Within HSE06@PBE, a Ca3BN3(110) slab (space group P4/mmm) (slab thickness = 7.5 Å) is found to have a calculated band gap of 1.81 eV.

Within r²SCAN, the (100) surface of TaAs2 (space group C2/m) (12.2 Å film) is found to have a calculated band gap of 0.00 eV.

A sheet of InAlGaSe2S was studied in PBE+D3(BJ), where its calculated band gap equals 2.00 eV.

Experimentally, ZnSe (F-43m) has a band gap of 2.7 eV (p-type). a zinc-blende ZnSe(110) slab (slab thickness = 10.0 Å) was studied in HSE06@PBE, where its calculated band gap equals 2.76 eV.

Within LDA, ZrHfSe3Te (space group Pm) is found to have a calculated band gap of 0.00 eV.

When ZnTe (P63mc) is measured, the optical gap is 3.13 eV (nanostructure, 1.5 nm, (11-20) face, UV-Vis absorption). Within HSE06@PBE, the (11-20) surface of wurtzite ZnTe (space group P63mc) (8.7 Å film) is found to have a calculated band gap of 2.76 eV.

Measurements on AlGaO3 (alloy, R-3c) find a band gap of 6.45 eV (film, XPS energy-loss onset). Within HSE06@PBE, an AlGaO3(0001) slab (space group R-3) (slab thickness = 4.5 Å) is found to have a calculated band gap of 4.39 eV.

a ZnMgSe2(10-10) slab (space group P63mc) (slab thickness = 3.6 Å) was studied in GLLB-SC, where its calculated band gap equals 4.30 eV.